Crystal  Space group  Method  Result  measured
BaSrAu₂Ga₂  P3̄m1  r²SCAN  plasma frequency 4.80 eV; root mean square (RMS) electron velocity on the Fermi surface 5.48 ×10⁵ m/s; resistivity–mean free path product (ρλ) 13.7 ×10⁻¹⁶ Ω m²; smallest principal plasma frequency 3.30 eV; ω_p,max 5.40 eV; resistivity–mean free path product along the best axis 11.1 ×10⁻¹⁶ Ω m²  -
LaNiSn2  Cmcm  r²SCAN  ρλ along the worst axis 24.8 ×10⁻¹⁶ Ω m²  -
ErMn₆Ge₆  P6/mmm  r²SCAN  plasma frequency 2.05 eV; root mean square (RMS) electron velocity on the Fermi surface 3.23 ×10⁵ m/s; resistivity–mean free path product (ρλ) 39.3 ×10⁻¹⁶ Ω m²; smallest principal plasma frequency 1.24 eV; ω_p,max 2.36 eV; resistivity–mean free path product along the best axis 30.5 ×10⁻¹⁶ Ω m²  -
Ba₂Zn₄InGe₃  P4̄m2  r²SCAN  shortest Zn–Ge distance 2.56 Å; shortest Zn–In distance 2.74 Å; shortest Ba–Ge distance 3.42 Å  -
Ra₂LaIrO₆  Fm3̄m  r²SCAN  reflectance (λ = 450 nm) 25 %; reflectance (λ = 550 nm) 18 %; reflectance (λ = 633 nm) 17 %; reflectance (λ = 650 nm) 16 %  -
PuNi3-type GdFe₃  -  r²SCAN  E_form -0.01 eV atom⁻¹  formation enthalpy = -37.2 kJ/mol (at 298 K, by solution calorimetry)
RbTlCl3  R-3  r²SCAN with spin–orbit coupling  hole-band spin splitting 0.00 meV; spin-splitting parameter α of the valence band 0.00 eV Å; CB spin splitting 0.00 meV; CB spin-splitting coefficient α 0.00 eV Å  -
Pb₃GeO₅  P2₁  r²SCAN  number of electrons in occupied 4p states per Ge atom 1.0; barycentre of the filled part of the Ge 4p band referenced to the valence band edge E_v -4.09 eV; number of electrons in occupied 2p states per O atom 5.0; barycentre of the filled part of the O 2p band referenced to the valence band edge E_v -2.54 eV  -
Sr₆GaSi₂  Immm  r²SCAN  B_0 25 GPa  -
Li₄TbHo₃Te₈  R3̄m  r²SCAN+rVV10  shortest Li–Te distance 3.01 Å; shortest Ho–Te distance 3.05 Å; shortest Tb–Te distance 3.07 Å  -
NaCuHfS3  P21/m  HSE06  calculated bandgap 1.30 eV  NaCuHfS3 (Pnma): band gap = 1.5 eV (powder, diffuse reflectance)
La₅Cu₂Ga₃Al₁₅  I4mm  r²SCAN  imaginary dielectric function ε_2 (interband only) at 0.5 eV 106; imaginary dielectric function ε_2 (interband only) at 0.75 eV 63; imaginary dielectric function ε_2 (interband only) at 1 eV 47; imaginary dielectric function ε_2 (interband only) at 1.25 eV 36; imaginary dielectric function ε_2 (interband only) at 1.5 eV 31; imaginary dielectric function ε_2 (interband only) at 2 eV 25  -